DFT results

- Zr2Ni2Sn [Cmmm], under biaxial strain of -0.75% in the (010) plane: r2SCAN+SOC average volume per atom 17.4 A^3/atom [experiment: unstrained Zr2Ni2Sn (P4/mbm): volume 17.05 Å³/atom (diffraction)]
- ordered Ge0.2Si0.8 [C2/m]: r²SCAN average volume per atom 20.6 A^3/atom
- AlBN2 [P3m1], at 5 GPa: WC average volume per atom 8.1 A^3/atom
- cubic potassium zinc trifluoride, 20 GPa: r²SCAN average volume per atom 11.3 A^3/atom [experiment: KZnF3 (Pm-3m) at ambient pressure: volume 13.29 Å³/atom (diffraction)]
- Cs6OTeS [P3m1]: r²SCAN average volume per atom 40.1 A^3/atom
- PbAg2Se2 [I4/mmm]: PET-OMat-S (machine-learned potential) average volume per atom 23.7 A^3/atom
- Ga8AsN7 [P3m1]: PET-OMat-S (machine-learned potential) average volume per atom 13.0 A^3/atom
- Zn5Se3STe [Cm], under biaxial strain of +2% in the (001) plane: PBEsol average volume per atom 23.1 A^3/atom